First-principles data

1. stannite Cu2HgGeS4: CAM-B3LYP theoretical max. energy gap near EF 3.847 eV, theoretical ε(lowest unoccupied) − ε(highest occupied) 3.847 eV [expt.: Cu2HgGeS4 (high-temperature orthorhombic, Pmn21): band gap 1.6 eV]
2. γ-gallium selenide: HSE theoretical max. energy gap near EF 1.846 eV, theoretical ε(lowest unoccupied) − ε(highest occupied) 1.846 eV [expt.: band gap 2.1 eV (Photoluminescence)]
3. trigonal Hf2PtS6 [P-3m1]: HSE06+D3(BJ) theoretical max. energy gap near EF 1.123 eV, theoretical ε(lowest unoccupied) − ε(highest occupied) 1.123 eV
4. rhombohedral K4BeAs2 [R-3m], neutral antisite Be on the As sublattice, 49-site supercell: HSE theoretical max. energy gap near EF 0.900 eV, theoretical ε(lowest unoccupied) − ε(highest occupied) 0.900 eV, M_tot per cell 3 Bohr magnetons, largest on-site spin moment 0.415 Bohr magnetons
5. chalcopyrite MgSiAs2 [I-42d], Sn substituting for As, 12.5% Sn: WC (remark: doubtful: the moment doesn't fit the electron count, so bands are partly filled on this k-mesh) theoretical max. energy gap near EF 0.296 eV, theoretical ε(lowest unoccupied) − ε(highest occupied) 0.000 eV [expt.: undoped MgSiAs2 (I-42d): band gap 1.83 eV]
6. tetragonal Ba2ZrTiO6 [P4mm]: rMS-RPBEl theoretical max. energy gap near EF 2.732 eV, theoretical ε(lowest unoccupied) − ε(highest occupied) 2.732 eV [expt.: Ba2ZrTiO6 (alloy, Pm-3m): band gap 3.3 eV (diffuse reflectance)]
7. orthorhombic PbCd3SSe3 [Pmm2], Sn incorporated on the Pb sublattice, substitution level 1/4: HSE theoretical max. energy gap near EF 1.339 eV, theoretical ε(lowest unoccupied) − ε(highest occupied) 1.339 eV
8. scheelite-type ScVO4 [I41/a]: HSE theoretical max. energy gap near EF 3.980 eV, theoretical ε(lowest unoccupied) − ε(highest occupied) 3.980 eV [expt.: ScVO4 (I41/amd): optical gap 3.49 eV (77 K, lowest band of the luminescence excitation spectrum)]
9. wurtzstannite CZTS, Si incorporated on the Sn sublattice, substitution level 1/4: HISS theoretical max. energy gap near EF 2.235 eV, theoretical ε(lowest unoccupied) − ε(highest occupied) 2.235 eV
10. monoclinic Cu2Ga2STe3 [C2]: RS-DDH theoretical max. energy gap near EF 1.167 eV, theoretical ε(lowest unoccupied) − ε(highest occupied) 1.167 eV
11. orthorhombic BeZn4Se3Te2 [Imm2]: r²SCAN+D3(BJ) theoretical max. energy gap near EF 1.812 eV, theoretical ε(lowest unoccupied) − ε(highest occupied) 1.812 eV
12. chalcopyrite copper aluminum diselenide [I-42d], In incorporated on the Cu sublattice, doped with 10% indium: DD-r²SCANH theoretical max. energy gap near EF 1.629 eV, theoretical ε(lowest unoccupied) − ε(highest occupied) 1.629 eV [expt.: undoped CuAlSe2 (chalcopyrite, I-42d): band gap 2.67 eV (298 K)]
13. orthorhombic Rb2AuBi [Cmcm], K incorporated on the Rb sublattice, substitution level 1/16: r²SCAN theoretical max. energy gap near EF 1.153 eV, theoretical ε(lowest unoccupied) − ε(highest occupied) 1.153 eV
14. CsCuZrSe3 [Cmcm]: r²SCAN theoretical max. energy gap near EF 0.528 eV, theoretical ε(lowest unoccupied) − ε(highest occupied) 0.528 eV
15. monoclinic K2TlInO4 [P2/m], Zn incorporated on the In sublattice, substitution level 1/4: r²SCAN theoretical max. energy gap near EF 1.600 eV, theoretical ε(lowest unoccupied) − ε(highest occupied) 0.000 eV
16. calcite-type ytterbium borate: r²SCAN+SOC (remark: 4f levels left out) theoretical max. energy gap near EF 6.113 eV, theoretical ε(lowest unoccupied) − ε(highest occupied) 6.113 eV
17. triclinic CuZn3InS5 [P1]: GAM theoretical max. energy gap near EF 1.387 eV, theoretical ε(lowest unoccupied) − ε(highest occupied) 1.387 eV
18. Al3PAs2 [Pm], neutral As vacancy (site 3 of 4), 48-atom cell: LDA theoretical max. energy gap near EF 0.883 eV, theoretical ε(lowest unoccupied) − ε(highest occupied) 0.111 eV
19. orthorhombic Ga7As5Sb2 [Imm2]: PBE0-1/3+SOC theoretical max. energy gap near EF 1.672 eV, theoretical ε(lowest unoccupied) − ε(highest occupied) 1.672 eV
20. monoclinic MgZn6S3Te4 [Cm], I incorporated on the Te sublattice (site 3 of 4), substitution level 1/12: HSE theoretical max. energy gap near EF 1.863 eV, theoretical ε(lowest unoccupied) − ε(highest occupied) 0.000 eV
21. orthorhombic silver indium telluride [Pna21], Pb incorporated on the In sublattice, substitution level 1/8: HSE theoretical max. energy gap near EF 0.448 eV, theoretical ε(lowest unoccupied) − ε(highest occupied) 0.248 eV, M_tot per cell 1 Bohr magnetons, largest on-site spin moment 0.143 Bohr magnetons [expt.: undoped AgInTe2 (I-42d): band gap 1.04 eV]
22. BaSrGeO4 [P21/m], La substituting for Ba, 12.5% La: HSE theoretical max. energy gap near EF 5.133 eV, theoretical ε(lowest unoccupied) − ε(highest occupied) 0.000 eV
23. trigonal Ba2CaS3 [P-3m1], La incorporated on the Ba sublattice, doped with 12.5% lanthanum: HSE theoretical max. energy gap near EF 2.805 eV, theoretical ε(lowest unoccupied) − ε(highest occupied) 0.000 eV
24. rhombohedral Ca2LaFeO6 [R-3]: HSE (remark: not the ground state) theoretical max. energy gap near EF 2.222 eV, theoretical ε(lowest unoccupied) − ε(highest occupied) 2.222 eV, largest on-site spin moment 2.928 Bohr magnetons